Computed values

| Crystal | Space group | Case | experiment | Theory | Computed bandgap [eV] |
|---|---|---|---|---|---|
| TaSe2 | - | sheet, +2% uniaxial strain in its plane, at right angles to a shortest lattice vector | - | GGA-PBEsol | 0.00 |
| Na3OCl | Pm-3m | - | - | GW (G0W0 from PBEsol) | 4.41 |
| BaSrV2O6 | P-6m2 | on the lattice of BaSrMn2O6 | - | GGA-PBEsol | 0.00 |
| Sb2SSeTe | No. 160 | (0001) biaxial strain, ε = -0.75% | - | PBE0@PBE | 1.15 |
| In4AsN3 | No. 215 | -0.75% strain applied along the [001] axis | - | DFT-LDA | 0.00 |
| barium strontium titanium oxide Ba2SrTi3O9 | No. 6 | - | - | r2SCAN meta-GGA | 2.62 |
| Bi2PbHfO6 | R-3 | at 3 GPa | - | r2SCAN+SOC | 1.59 |
| tantalum niobium oxide TaNbO5 | No. 6 | - | - | HSE06@PBE | 3.64 |
| ordered AlP0.75As0.25 | No. 115 | - | - | HSE06 hybrid DFT | 2.10 |
| cubic InP | No. 216 | - | band gap = 1.35 eV (cubic (-43m)) | GW (G0W0 from PBE) | 1.28 |
| Ag2PbGeS4 | No. 42 | - | Ag2PbGeS4 (Ama2): band gap = 1.82 eV (absorption onset) | GGA-PBEsol | 0.81 |
| ordered Ga0.75Al0.25As | No. 156 | at p = 4 GPa | Ga0.75Al0.25As (alloy, F-43m): band gap = 1.81 eV (film, 300 K, direct, reflectivity) | DFT-LDA | 0.86 |